formula	symmetry	theory	enthalpy of formation [eV atom⁻¹]	observed
iridium monosilicide (IrSi)	#14	r2SCAN	-0.64	IrSi (Pnma): formation enthalpy = -128.8 kJ/mol (powder, high-temperature direct synthesis calorimetry)
K2Ca9Ni6Ru18P24	#21	r2SCAN	-0.87	-
Sr2P2S6	#14	r2SCAN+rVV10	-1.34	-
Cs2LiMgAsSe	#12	optB86b-vdW	-0.97	-
tantalum platinum sulfide (Ta2PtS6)	#164	r2SCAN	-0.93	-
MgZnTeSe	R3m	HSE06	-1.01	-
NaMn11Ge11O32(CO4)	#1	HSE06	-1.79	-
Ti3W2PtB8	Pmmm	r2SCAN	-0.79	-
CuAl2BO6	#62	r2SCAN+U	-2.46	-
NaSiBO4	#9	r2SCAN	-2.71	-
Li6O2Te	#59	HSE06	-1.51	-
Zr2CO	C2/c	r2SCAN	-1.95	-
anti-K2NiF4-type Sr4Sb2O	-	r2SCAN	-1.82	-
rock-salt germanium monosulfide	-	r2SCAN	-0.14	GeS (orthorhombic, Pnma): formation enthalpy = -69 kJ/mol, or -0.358 eV/atom
lanthanum aluminum nitride (LaAl2N3)	#36	r2SCAN	-1.56	-
Sr2Sc2O5	Ima2	r2SCAN	-3.47	-